Calculations on Cl substituting for Se (site 2 of 6) in Mg3CdZn2Se6 (Cm) (1 in 18) with r²SCAN yield a theoretical largest energy gap near the Fermi level of 1.921 eV and a theoretical gap between the highest occupied and lowest unoccupied levels of 0.000 eV.
When undoped PbSnO3 (Fd-3m) is measured, the band gap is 2.8 eV (powder, UV-vis diffuse reflectance). With r2SCAN+rVV10, we obtain for In substituting for Sn in PbSnO3 (R-3c) (1 in 6) a theoretical largest energy gap near the Fermi level of 2.166 eV and a theoretical gap between the highest occupied and lowest unoccupied levels of 0.000 eV.
Calculations on ordered Sn0.125Ge0.4375Si0.4375 (Pm, #6) with HSE yield a theoretical largest energy gap near the Fermi level of 0.481 eV and a theoretical gap between the highest occupied and lowest unoccupied levels of 0.481 eV.
As measured, K7TaAs4 (Pmn21) has a band gap of 1.8 eV. Calculations on K7TaAs4 (Pmn21) with HSE yield a theoretical largest energy gap near the Fermi level of 1.706 eV and a theoretical gap between the highest occupied and lowest unoccupied levels of 1.706 eV.
In the lab, undoped ZnGeN2 (beta-NaFeO2-type orthorhombic, Pna21) shows a band gap of 3.4 eV (powder, UV-vis diffuse reflectance). With HSE, we obtain for vanadium on the Ge site in orthorhombic zinc germanium nitride (1/8 substitution) (remark: doubtful) a theoretical largest energy gap near the Fermi level of 2.516 eV.
With N12, we obtain for Sc substituting for Ac in AcHO2 (P21) (1 in 8) a theoretical largest energy gap near the Fermi level of 3.685 eV and a theoretical gap between the highest occupied and lowest unoccupied levels of 3.685 eV.
With vdW-DF-C09, we obtain for Sb on the Te site (next to 3 Ba, 2 Ca and 1 Sr) in ordered Ba0.5Sr0.25Ca0.25Te (P2/m, #10) (1/16 substitution) a theoretical largest energy gap near the Fermi level of 1.435 eV and a theoretical gap between the highest occupied and lowest unoccupied levels of 0.000 eV.
With GGA-PBEsol, we obtain for Zr on the Ti site in Sr3TiO5 (I4/mcm, #140) (1/4 substitution) a theoretical largest energy gap near the Fermi level of 2.952 eV and a theoretical gap between the highest occupied and lowest unoccupied levels of 2.952 eV.
Calculations on P on the Si site (site 2 of 13) in GeSi13 (R3m, #160) (2.56% P substitution) with LAK yield a theoretical largest energy gap near the Fermi level of 0.857 eV and a theoretical gap between the highest occupied and lowest unoccupied levels of 0.000 eV.
Calculations on Hf on the Ir site in CoSb2-type iridium pernitride (1/16 substitution) with r²SCAN yield a theoretical largest energy gap near the Fermi level of 0.285 eV and a theoretical gap between the highest occupied and lowest unoccupied levels of 0.000 eV.
Experimentally, ZnGeAs2 (I-42d) has a band gap of 1.15 eV (chalcopyrite, 300 K). Calculations on chalcopyrite zinc germanium arsenide with r2SCAN+D3(BJ) yield a theoretical largest energy gap near the Fermi level of 0.709 eV and a theoretical gap between the highest occupied and lowest unoccupied levels of 0.709 eV.
As measured, undoped Ga2SeTe2 (defect zincblende with ordered vacancy planes, F-43m) has a band gap of 1.22 eV (optical transmission and reflectance). With HSE, we obtain for As on the Se site in Ga2SeTe2 (Cc, #9) (1/6 substitution) a theoretical largest energy gap near the Fermi level of 1.099 eV, a theoretical gap between the highest occupied and lowest unoccupied levels of 1.099 eV, a net spin magnetisation per cell of 1 Bohr magnetons and a largest local magnetic moment (spin contribution) of 0.427 Bohr magnetons.